Simulation summary

When ScO2 (P-1) is calculated with mTASK, the density of states within about 0.2 eV of the Fermi energy is 0.293 states/eV per atom.
When TaO (R-3m) (on the lattice of VO) is calculated with r2SCAN+SOC, the density of states within about 0.2 eV of the Fermi energy is 0.330 states/eV per atom and the mean Fermi velocity ⟨v_F⟩ is 9.745 10⁵ m/s.
When VTe2 (P63mc) is calculated with HSE06+D3(BJ), the density of states within about 0.2 eV of the Fermi energy is 0.385 states/eV per atom, the spin polarization around the Fermi energy is 44.50 % and the largest local magnetic moment (spin contribution) is 1.859 μB.
We ran rev-vdW-DF2 on Sc5RuAl4 (P4/mmm) and found that its density of states within about 0.2 eV of the Fermi energy is 0.391 states/eV per atom.
We ran MS0 on IrGe2 (Fm-3m) and found that its density of states within about 0.2 eV of the Fermi energy is 0.398 states/eV per atom.
We ran LDA on Rh3P2 (P-4m2) and found that its density of states within about 0.2 eV of the Fermi energy is 0.522 states/eV per atom.
When TiVB4 (Immm) is calculated with HSE06, the density of states within about 0.2 eV of the Fermi energy is 0.234 states/eV per atom.
When Ca3Al4Ga2 (P-62m) is calculated with LDA (remark: doubtful), the density of states within about 0.2 eV of the Fermi energy is 0.390 states/eV per atom.
We ran SOGGA on TiCo4Al3 (I4/mmm) and found that its density of states within about 0.2 eV of the Fermi energy is 0.648 states/eV per atom, its spin polarization around the Fermi energy is 41.26 % and its largest local magnetic moment (spin contribution) is 0.250 μB.
We ran BEEF-vdW on Ga2AlAsSb2 (P3m1) (+2.25% uniaxial strain along [0001], other dimensions held) and found that its density of states within about 0.2 eV of the Fermi energy is 0.044 states/eV per atom, its E_strain is 4.211 meV atom⁻¹ and its uniaxial stress (+ tensile, − compressive) is 2.156 GPa.
We ran PBEsol on Ru2Cu (I4/mmm) and found that its density of states within about 0.2 eV of the Fermi energy is 0.732 states/eV per atom, its mean Fermi velocity ⟨v_F⟩ is 5.075 10⁵ m/s, its unscreened plasma energy averaged over polarisation directions is 6.569 eV, its in-plane Drude plasma frequency is 7.182 eV, its ω_p ∥ c is 5.131 eV and its orientation-averaged ρλ product is 6.699 10⁻¹⁶ Ω m².
When InGaTe (P3m1) (+1% uniaxial strain along [0001]) is calculated with vdW-DF3-opt2, the density of states within about 0.2 eV of the Fermi energy is 0.275 states/eV per atom and the mean Fermi velocity ⟨v_F⟩ is 7.447 10⁵ m/s.
When TaNiSi4 (R-3m) is calculated with LDA, the density of states within about 0.2 eV of the Fermi energy is 0.430 states/eV per atom.
We ran HISS on ScHf3N4 (Pm-3m) and found that its density of states within about 0.2 eV of the Fermi energy is 0.189 states/eV per atom.
When Fe3InSn2 (P6/mmm) is calculated with r2SCAN (remark: not the ground state), the density of states within about 0.2 eV of the Fermi energy is 0.466 states/eV per atom, the spin polarization around the Fermi energy is -30.91 % and the largest local magnetic moment (spin contribution) is 2.450 μB.
When TiCu4ZnAl2 (P4/mmm) is calculated with r2SCAN, the density of states within about 0.2 eV of the Fermi energy is 0.392 states/eV per atom.
We ran HSE06+D3(BJ) on Sn3TeS2Se3 (P3m1) and found that its density of states within about 0.2 eV of the Fermi energy is 0.090 states/eV per atom.
When V6InSb (Pm-3) is calculated with HSE06, the density of states within about 0.2 eV of the Fermi energy is 0.815 states/eV per atom.
When CMo2 (P-3m1) (+1.5% biaxial strain in the (10-10) plane) is calculated with HSE06, the density of states within about 0.2 eV of the Fermi energy is 0.398 states/eV per atom, the mean Fermi velocity ⟨v_F⟩ is 7.472 10⁵ m/s, the E_strain is 10.79 meV atom⁻¹ and the half-trace of the in-plane stress tensor (compression negative) is 9.009 GPa.
When Zr3MoCu2 (P4/mmm) is calculated with TPSS, the density of states within about 0.2 eV of the Fermi energy is 1.103 states/eV per atom.
When Nb3Au2 (I4/mmm) (-2.4% biaxial strain in the (001) plane) is calculated with r2SCAN+rVV10, the density of states within about 0.2 eV of the Fermi energy is 0.679 states/eV per atom.
When HfTi2Sn (Pmmm) is calculated with GAM, the density of states within about 0.2 eV of the Fermi energy is 1.147 states/eV per atom, the mean Fermi velocity ⟨v_F⟩ is 2.488 10⁵ m/s, the unscreened plasma energy averaged over polarisation directions is 3.488 eV and the orientation-averaged ρλ product is 13.01 10⁻¹⁶ Ω m².
We ran PBEsol on Co7Ag (Fm-3m) (on the lattice of Co7Cu) and found that its density of states within about 0.2 eV of the Fermi energy is 1.142 states/eV per atom, its spin polarization around the Fermi energy is -72.87 % and its largest local magnetic moment (spin contribution) is 1.625 μB.
When MgCeSn (I4/mmm) (+2% biaxial strain in the (100) plane) is calculated with LDA, the density of states within about 0.2 eV of the Fermi energy is 3.459 states/eV per atom, the spin polarization around the Fermi energy is 77.13 % and the largest local magnetic moment (spin contribution) is 0.737 μB. Measurements on unstrained MgCeSn (Pnma) find an ordered moment of 1.45 μB (for Ce, 2 K, neutron powder diffraction).
We ran r2SCAN on PdCu2 (C2/m) (-1.2% uniaxial strain along [100]) and found that its density of states within about 0.2 eV of the Fermi energy is 0.299 states/eV per atom, its E_strain is 0.340 meV atom⁻¹ and its uniaxial stress (+ tensile, − compressive) is -0.880 GPa.
We ran HSE06 on ZrNbAl4 (F-43m) (+1% biaxial strain in the (001) plane) and found that its density of states within about 0.2 eV of the Fermi energy is 0.354 states/eV per atom, its E_strain is 3.077 meV atom⁻¹ and its half-trace of the in-plane stress tensor (compression negative) is 2.958 GPa.
We ran PBEsol on MgY3O (Pm-3m) and found that its density of states within about 0.2 eV of the Fermi energy is 0.672 states/eV per atom, its G_Hill is 50.49 GPa, its polycrystalline Young's modulus (Hill) is 123.3 GPa, its elastic constant C11 is 133.4 GPa, its elastic constant C12 is 43.61 GPa and its elastic constant C44 is 54.62 GPa.
We ran PBEsol on Nb2WAu2 (I4/mmm) and found that its density of states within about 0.2 eV of the Fermi energy is 0.551 states/eV per atom, its G_Hill is 79.43 GPa, its polycrystalline Young's modulus (Hill) is 212.9 GPa, its elastic constant C11 is 306.6 GPa, its elastic constant C12 is 199.0 GPa and its elastic constant C13 is 168.9 GPa.
We ran optB88-vdW on HfRu4Zn2Ge (P4/mmm) and found that its density of states within about 0.2 eV of the Fermi energy is 0.975 states/eV per atom.
We ran mBEEF on La2RhSe (P4/mmm) and found that its density of states within about 0.2 eV of the Fermi energy is 0.720 states/eV per atom and its mean Fermi velocity ⟨v_F⟩ is 4.280 10⁵ m/s.
When SrNiAuZn (R3m) is calculated with BLYP, the density of states within about 0.2 eV of the Fermi energy is 0.463 states/eV per atom and the mean Fermi velocity ⟨v_F⟩ is 5.224 10⁵ m/s.
When Nb5Ni (Cmmm) (at 20 GPa) is calculated with r2SCAN, the density of states within about 0.2 eV of the Fermi energy is 0.854 states/eV per atom.